DFT results

We ran MACE-MPA-0 (machine-learned potential) on InGa4AsSb4 (space group R3m) and found that its average volume per atom is 29.9 Å³ per atom. We ran MS2 on paraelectric LiNbO3 (space group R-3c) ((0001) biaxial strain, ε∥ = +1%, ε⊥ = 0) and found that its theoretical Eg is 2.59 eV. In experiments on unstrained LiNbO3 (R3c), the optical gap is 3.83 eV (optical absorption). When Mn2Ni (space group P4/nmm) is calculated with optB86b-vdW, the net magnetic moment μ is 0.32 μ_B/atom. We ran DFT-PBEsol on HfTi7Si8 (space group Pm) and found that its lattice parameter along the a axis is 5.006 Å, its unit cell dimension b is 7.282 Å, its lattice parameter c is 6.523 Å, its calculated density is 5.156 g/cm³, its average nearest-neighbor distance is 2.480 Å and its conventional-cell β is 90.31 degrees. When LuCu2Si2 (space group I4/mmm) (lattice parameters set to CaCu2Si2 values) is calculated with MS2, the N(E) within ~0.2 eV of EF is 0.234 states/eV per atom. We ran MACE-MPA-0 (machine-learned potential) on LaMn2Li3 (space group P6/mmm) (remark: not the ground state) and found that its formation energy per atom is 0.25 eV per atom. When montroydite (HgO) (space group Pnma) is calculated with PBE+D3(BJ), the average volume per atom is 16.9 Å³ per atom. When HgO (Pnma) is measured, the volume is 16.07 Å³/atom (diffraction). We ran DFT (r2SCAN) on Rh3Pb2Se2 (space group R-3m) and found that its N(E) within ~0.2 eV of EF is 0.434 states/eV per atom and its m.p. is 1126 K. When it is measured, the melting point is 1121 K (powder, DTA peak in sealed silica ampoule). We ran DFT-PBE on ScGaAlN3 (space group Imm2) (-1% biaxial strain in the (001) plane) and found that its theoretical Eg is 1.55 eV. We ran PET-MAD-S 1.6 (machine-learned potential) on ordered Zr0.4Ti0.6N (space group I4/mmm) ((001) biaxial strain, ε = +0.75%) and found that its E(ε) − E(0) is 2.116 meV/atom and its mean in-plane stress (negative in compression) is 4.136 GPa. When Rb2BrI (space group P4/mmm) is calculated with DFT-PBE, the isotropic shear modulus μ (Hill approximation) is 5.69 GPa, the Young's modulus E in the Hill approximation is 14.80 GPa, the elastic stiffness c11 is 29.27 GPa, the elastic stiffness c12 is 3.68 GPa and the elastic stiffness c13 is 4.05 GPa. When HfTi2VO8 (space group Pmmm) (-1% uniaxial deformation along [001]) is calculated with DFT-PBEsol, the longest O–neighbour distance in the first coordination sphere is 2.054 Å and the average Poisson strain is 0.134 %. We ran GW (G0W0 from PBE) on Li3OCl (space group Pm-3m) and found that its theoretical minimum direct band gap is 7.185 eV. When MgSnO2 (space group Pmm2) (Pmm2 ordered phase, 67% dissimilar pairs) is calculated with DFT (LDA), the relative energy vs. Imma ordering is 14.33 meV/atom. When PrMn3C2 (space group P6/mmm) is calculated with PET-OMat-S (machine-learned potential), the elastic stiffness c44 is 124.3 GPa. When Hf2Ag (space group I4/mmm) is calculated with DFT (LDA), the average volume per atom is 19.1 Å³ per atom.